According to GGA-PBEsol, A15 V3Sb (space group Pm-3n) has a lattice constant a of 4.871 Å, a density of 7.891 g/cm³ and a mean distance to the nearest neighbour of 2.507 Å. As measured, V3Sb (Pm-3n) has a = 4.938 Å (polycrystal, powder X-ray diffraction).
At the r2SCAN meta-GGA level, Pb (space group I41/amd) shows a volume of 31.9 Å³/atom. Measurements on Pb (Fm-3m) find a volume of 30.33 Å³/atom (diffraction).
At the r2SCAN+D3(BJ)-ATM level, the Ag-Cu-In compound AgCu2In (space group P-6m2) shows a volume of 17.5 Å³/atom.
According to GGA-PBE, beta-Mg3As2 (space group P-3m1) has an elastic constant C33 of 90.39 GPa, an elastic constant C44 of 23.39 GPa, a Poisson's ratio (Hill average) of 0.313, a longitudinal speed of sound in a polycrystal of 4.947 km/s, a transverse speed of sound in a polycrystal of 2.581 km/s and an elastic Debye temperature of 308.8 K.
According to GGA-PBEsol, yttrium carbide (Y2C) (space group R-3m) ((0001)-plane biaxial strain: +4.5%, cell clamped out of plane) has a resistivity times mean free path, ρλ (in the basal plane) of 14.70 10⁻¹⁶ Ω m², a resistivity times mean free path, ρλ (along c) of 44.41 10⁻¹⁶ Ω m², an energy relative to the unstrained cell of 52.25 meV/atom and a mean in-plane stress, positive in tension of 7.564 GPa.
At the LDA (VWN) level, niobium phosphide (NbP) (space group P-6m2) shows a calculated band gap of 0.00 eV. In the lab, NbP (non-centrosymmetric tetragonal, I41md) shows a band gap of 0 eV (metallic, no gap).
At the GGA-PBEsol level, cadmium arsenide (CdAs2) (space group I4122) (at a pressure of 1.5 GPa) shows a change in volume of -3.105 %.
At the GGA-PBEsol level, ordered Hf0.5Zr0.5N (space group P4/mmm) shows a longitudinal speed of sound in a polycrystal of 6.875 km/s, a transverse speed of sound in a polycrystal of 3.968 km/s and an elastic Debye temperature of 580.0 K.
At the GGA-PBE level, the V-Sn compound V3Sn (space group Pm-3n) (using the V3Ge cell parameters) shows a density of states within about 0.2 eV of the Fermi level of 1.369 states/eV per atom and a largest spin moment on one atom of 0.000 μB.
At the GGA-PBE level, Sn3GeO8 (space group Immm) shows a volume of 11.8 Å³/atom.
At the GGA-PBEsol level, AlBNAs (space group R3m) shows a formation energy of -0.60 eV/atom.
According to r2SCAN meta-GGA, B1 RbI has a hole mass (harmonic mean over directions) of 1.185 m_e.